Simulation summary

compound & symmetry & case & method & computed E$_g$^dir [eV] & lab value \\
\hline
monoclinic In$_2$TeSe & No. 8 & +2% uniaxial deformation along [010] & HISS+SOC & 1.612 & - \\
MgZnSe2 & R3m & -1.2% biaxial strain in the (0001) plane & HSE06 & 2.787 & - \\
trigonal MgTe (magnesium telluride) & No. 156 & - & GW (G0W0 from PBE) & 3.622 & MgTe (F-43m): band gap 3.67 eV (2 K) \\
tetragonal Mg$_3$GeTe$_4$ & No. 121 & - & DD-r²SCANH & 2.580 & - \\
Ba2LaTaO6 & C2/m & -3% biaxial strain in the (001) plane, other dimensions held & GW (G0W0 from HSE06) & 5.742 & - \\
Cs2Ba2AsSb & P4mm & at 1 GPa & LDA & 0.791 & - \\
orthorhombic Li$_2$BaGeSe$_2$S$_2$ & No. 42 & - & QSGW & 3.911 & - \\
orthorhombic Na$_2$PbI$_4$ & No. 65 & - & r²SCAN & 3.424 & - \\